Calculated properties

Compound, Space group, System, Method, Remark, V/N [Å^3/atom], measured
Ti4CuRh, P4/mmm, -, r2SCAN, -, 15.3, -
intermetallic NiPd3Au3Al, "Ama2, orthorhombic", -, PBEsol, -, 14.8, -
intermetallic HfTiCr4, "Pmma, orthorhombic", uniaxial strain ε = -1.5% along [100], r²SCAN+rVV10, -, 13.8, -
TiFeO3, R-3c, -, SOGGA, not the ground state, 10.1, TiFeO3 (R-3): volume = 10.53 Å³/atom (diffraction)
calcium tantalum nitride (CaTaN2), "I4_1/amd, tetragonal", -, PET-OMAD-S (machine-learned potential), -, 11.7, -
HgAsSb, "P3m1, trigonal", -, HSE06, -, 26.4, -
Ti4Ir2Si3Ge, "Amm2, orthorhombic", -, r2SCAN, -, 14.8, -
barium titanium indium oxide (BaTi2InO6), "Cm, monoclinic", -, r2SCAN, -, 15.8, -